Calculated properties

| Crystal | Symmetry | System | Functional | Result | experiment |
|---|---|---|---|---|---|
| Ag2SiO3 (silver metasilicate) | No. 19 | - | DFT-HSE06 | calculated band gap 2.03 eV | - |
| Li3ScTiV3Co5Ge5 | No. 8 | - | r2SCAN+rVV10 | energy above competing phases 44 meV/atom | - |
| rock salt holmium monosulfide | - | - | DFT-r2SCAN | logarithmic mean energy of the phonons that couple in r2SCAN 11.5 meV; London penetration depth without defects in r2SCAN 36 nm; coherence length without defects in r2SCAN 211 nm; spread of the superconducting gap over the Fermi surface in r2SCAN 59 %; product of λ and the phonons' mean square energy in r2SCAN 197 meV² | - |
| Ti4O3NF4 | No. 123 | - | DFT-r2SCAN | density 4.26 g/cm³; energy above competing phases 28 meV/atom; cohesive energy 6.15 eV/atom; states at Fermi level 0.24 per eV per atom | - |
| Tb2Ni6InAl9 | P6/mmm | - | DFT-r2SCAN | density 6.17 g/cm³; energy above competing phases 24 meV/atom; states at Fermi level 0.36 per eV per atom | - |
| CsGeBi | No. 20 | - | r2SCANh | energy of formation -0.30 eV per atom | - |
| LiAl3SnSb2 | Imm2 | carriers: holes | a model fitted to full electron-phonon transport (PBEsol, on bands fitted to HSE06's, with spin-orbit coupling) | best power factor with holes, as a mean over directions, by a model fitted to full matrix elements 27 μW/(cm K²) | - |
| CaB2O4 (calcium metaborate) | No. 14 | - | DFT-r2SCAN | highest vibration at Γ, without the longitudinal shift 1157 cm⁻¹; share of the strongest infrared line between 770 and 1250 cm⁻¹ in the strength of all 12 %; strength of the strongest infrared line between 770 and 1250 cm⁻¹ 833 km/mol per formula unit; strength per volume of all the infrared lines between 770 and 1250 cm⁻¹ 76.34 km/mol per Å³; strongest infrared line between 770 and 1250 cm⁻¹ 897 cm⁻¹ | - |
| CaFe3Ti4O12 | No. 146 | - | r2SCAN+U | energy of formation -2.78 eV per atom | - |
| SnW2O8 | No. 13 | - | Boltzmann equation in the hybrid HSE06 | share of the lattice thermal conductivity that is tunnelling between modes at 300 K by the Boltzmann equation in HSE06 3.60 %; ratio of the best direction's lattice thermal conductivity to the worst's at 300 K by the Boltzmann equation in HSE06 1.40; lattice thermal conductivity in its worst direction at 300 K by the Boltzmann equation in HSE06 7.64 W/(m K); mean width of the phonons, as a share of their frequency, at 300 K by the Boltzmann equation in HSE06 1.40 %; mean lattice thermal conductivity at 300 K by the Boltzmann equation in HSE06 8.89 W/(m K); mean lattice thermal conductivity in HSE06 at 300 K in grains of 20 nm 2.8 W/(m K) | - |
| Rh2PdSi (001) surface | No. 62 | - | DFT-r2SCAN | surface energy 2.12 J/m² | - |
| NdLuTi2O7 | No. 46 | - | r2SCAN+U | volume 12.1 Å³ per atom | - |
| TiTc3 | No. 225 | - | DFT-r2SCAN | bulk modulus 269 GPa | - |
| MgCdTe4 | R-3 | - | r2SCAN+rVV10 | calculated band gap 1.04 eV | - |
| PbBiTe4 | R-3m | - | r2SCANh | calculated least direct gap 0.87 eV; density 7.22 g/cm³; energy above competing phases 44 meV/atom | - |
| Ni4Ga3Ge | Im-3m | - | DFT-r2SCAN | energy of formation -0.27 eV per atom | - |
| Ti6O11 | No. 1 | - | r2SCAN+U | volume 10.7 Å³ per atom | Ti6O11 (P-1): volume = 10.52 Å³/atom (diffraction) |
| Ru4GaGe3 | No. 229 | - | r2SCAN+rVV10 | density 10.70 g/cm³; energy above competing phases 13 meV/atom; cohesive energy 5.54 eV/atom; states at Fermi level 0.23 per eV per atom | - |
| Be4Al2O7 | R3m | - | DFT-r2SCAN | net moment 0.00 μB per atom | - |
| PtB5P7O26 | P2 | - | DFT-r2SCAN | energy of formation -2.28 eV per atom | - |
| W5B2C4 | P63/mmc | - | DFT-r2SCAN | density 14.68 g/cm³; energy above competing phases 6 meV/atom; cohesive energy 7.74 eV/atom; states at Fermi level 0.12 per eV per atom | - |
| orthorhombic germanium monosulfide | - | - | PBEsol, with HSE06's band energies | acoustic phonons' share of the holes' resistance, to the nearest 5% 40 %; momentum relaxation time of holes 9 fs; hole mobility from full matrix elements, along the best axis 26 cm²/(V s); size of the Seebeck coefficient with 10¹⁸ holes per cm³, by that model 470 μV/K; holes' density-of-states mass on HSE06's bands 1.16 mₑ; weighted hole mobility, the mobility times the density-of-states mass to the power 3/2 20 cm²/(V s) | - |
| CaSc4B4ON2 | P3m1 | - | phonons alone in r2SCAN, at 300 K | mean free path of electrons at 300 K in r2SCAN, with any correction for spin-orbit coupling 14.3 nm; phonon-limited resistivity at 300 K in r2SCAN, with any correction for spin-orbit coupling 23.85 μΩ cm | - |
| MgSnO2F2 | No. 51 | - | DFT-r2SCAN | energy of formation -2.83 eV per atom | - |
| Ni4Si3P | No. 6 | - | DFT-r2SCAN | volume 11.9 Å³ per atom | - |
| BeV4Se8 | No. 216 | transition: Curie | HSE06 fit to orders, Monte Carlo | Curie temperature by the fit to orders in HSE06 230 K | - |
| Ta2O5 (tantalum pentoxide) | No. 59 | - | DFT-HSE06 | lattice thermal conductivity along a at 300 K by the Boltzmann equation in HSE06 11.47 W/(m K); lattice thermal conductivity along b at 300 K by the Boltzmann equation in HSE06 6.02 W/(m K); lattice thermal conductivity along c at 300 K by the Boltzmann equation in HSE06 18.96 W/(m K); free path beyond which half of the heat is carried at 300 K by the Boltzmann equation in HSE06 17.9 nm; mean lattice thermal conductivity with one isotope of each element at 300 K by the Boltzmann equation in HSE06 12.17 W/(m K); share of the heat-carrying phonons' scattering that is by four-phonon collisions at 300 K by the Boltzmann equation in HSE06 9.0 % | Ta2O5 (phase not stated): thermal conductivity = 0.2 W/(m K) (thin film coating, photothermal displacement), thermal conductivity = 0.12 W/(m K) (cross-plane, 0.5-2.0 um sputtered film on silicon) |
| GaNb3S6 | No. 182 | - | DFT-HSE06 | volume 17.6 Å³ per atom | - |
| Y2TaReB8 | No. 26 | - | DFT-r2SCAN | shear modulus 203 GPa; Young's modulus 470 GPa | - |
| PbPtS3 | No. 62 | - | DFT-HSE06 | calculated band gap 0.84 eV | - |
| Y2Hf2N3 | No. 12 | - | DFT-r2SCAN | bulk modulus 166 GPa | - |
| BeSiO3 | C222 | - | DFT-r2SCAN | energy of formation -2.84 eV per atom | - |